orthorhombic CdIr₂Y₂ (space group Immm); DFT-PBEsol; formation energy per atom -0.65 eV atom⁻¹
tetragonal Sn₂Au₂Sr (space group I4/mmm); TPSS; formation energy per atom -0.52 eV atom⁻¹
hexagonal tantalum diphosphide (space group P6/mmm); PET-MAD-S 1.6 (machine-learned potential) (remark: doubtful: it relaxed to a cell whose proportions differ from the given one's by over 8%); formation energy per atom 0.38 eV atom⁻¹
AlIn3P3Sb (space group Pm); DFT-HSE06; formation energy per atom -0.34 eV atom⁻¹
rhombohedral AlGa₂In₂As₅ (space group R3m); AM05 (remark: doubtful: it includes the strain energy of another functional's geometry); formation energy per atom -0.27 eV atom⁻¹
orthorhombic Cd₂ZnHgTe₄ (space group Pmm2); PET-OMAD-S (machine-learned potential); formation energy per atom -0.32 eV atom⁻¹
orthorhombic Zn₃Pd₃Mg₅Lu (space group Imm2); PET-OMat-S (machine-learned potential); formation energy per atom -0.44 eV atom⁻¹
rhombohedral PbCaSSe (space group R3m); DFT (LDA); formation energy per atom -1.37 eV atom⁻¹
SrGeN2 (space group I-42d); r²SCAN+D3(BJ); formation energy per atom -0.78 eV atom⁻¹
orthorhombic Ag₇Co (space group Fmmm); DFT (LDA) (remark: doubtful: it includes the strain energy of another functional's geometry); formation energy per atom 0.23 eV atom⁻¹
monoclinic bismuth telluroiodide (space group C2/m); DFT (LDA) (remark: doubtful: it includes the strain energy of another functional's geometry); formation energy per atom -0.45 eV atom⁻¹; vs expt.: BiTeI (P3m1): formation enthalpy -82.58 kJ/mol (298 K, EMF data of Aliev and Babanly 2008)
K2AgAuH6 (space group I4/mmm); WC (remark: doubtful: it includes the strain energy of another functional's geometry); formation energy per atom -0.14 eV atom⁻¹
trigonal Sn₂NiAuPd (space group P3m1); MS-PBEl (remark: doubtful: it includes the strain energy of another functional's geometry); formation energy per atom -0.30 eV atom⁻¹
tetragonal SnZn₂Sc₃ (space group P4/mmm); TM (remark: doubtful: it includes the strain energy of another functional's geometry); formation energy per atom -0.47 eV atom⁻¹
tetragonal BiTeO (space group I4/mmm); DFT (LDA) (remark: doubtful: it includes the strain energy of another functional's geometry); formation energy per atom -0.80 eV atom⁻¹
tetragonal ScCaSb (space group P4/nmm); AM05+SOC; formation energy per atom -0.81 eV atom⁻¹
tetragonal Ag₃ScY₂ (space group P4/mmm); DFT-PBEsol; formation energy per atom -0.33 eV atom⁻¹
monoclinic BiMg₄SbN₆ (space group Cm); DFT-PBEsol (remark: doubtful: two programs disagree under PBEsol); formation energy per atom -0.29 eV atom⁻¹
cubic Fe₄NiCo₃ (space group Im3̄m); DFT-HSE06; formation energy per atom -0.38 eV atom⁻¹
RaSrBiAsO6 (space group R3); DFT-r2SCAN; formation energy per atom -2.06 eV atom⁻¹
Cs2Mg2SnTe4 (space group C2/m); PET-OMAD-S (machine-learned potential); formation energy per atom -0.86 eV atom⁻¹
rhombohedral Al₃Ga₂In₂P₇ (space group R3m); r²SCAN+rVV10 (remark: doubtful: it includes the strain energy of another functional's geometry); formation energy per atom -0.53 eV atom⁻¹
monoclinic InSbSeTe₂ (space group C2/m); optB88-vdW (remark: doubtful: it includes the strain energy of another functional's geometry); formation energy per atom -0.26 eV atom⁻¹
Ti3Se (space group Cmcm); DFT-r2SCAN; formation energy per atom -0.71 eV atom⁻¹